First-principles data

| compound | space group | measured | functional | volume [Å3/atom] |
|---|---|---|---|---|
| rhombohedral Lu2PtC | R-3m | - | r2SCAN+rVV10 | 17.8 |
| rhombohedral ScSiTe3 | R-3 | - | HSE | 33.2 |
| monoclinic TiTaO3N | P2_1 | - | r2SCANh | 10.9 |
| FrPaO3 | Pm-3m | - | r²SCAN | 17.7 |
| BaInO | Pmma | - | GGA-PBEsol | 22.4 |
| tetragonal YAu2O4 | I4_1/a | - | GGA-PBEsol | 12.6 |
| monoclinic BaWO3F2 | P2_1 | - | r²SCAN | 16.5 |
| orthorhombic LiHoMgWN4 | Pna2_1 | - | r²SCAN | 13.6 |
| rhombohedral Bi2TeS2 | R3m | - | r2SCAN+rVV10 | 28.8 |
| trigonal YSc2Al9 | P-3m1 | - | r²SCAN | 17.7 |
| rhombohedral MoBO3 | R-3c | - | PBE0 | 10.0 |
| cubic LaZrN2 | Fd-3m | - | r²SCAN | 14.7 |
| tetragonal PdAu4Be5 | P4/mmm | - | r²SCAN | 12.5 |
| Sc6Zr2C6NH | Fm-3m | - | GGA-PBEsol | 12.3 |
| monoclinic SrPbCu4O4 | P2/c | - | r2SCAN+U | 15.2 |
| tetragonal Li3NbO4 | I-42m | Li3NbO4 (C2/m): volume = 9.48 Å³/atom (300 K, diffraction) | r2SCAN+U | 11.3 |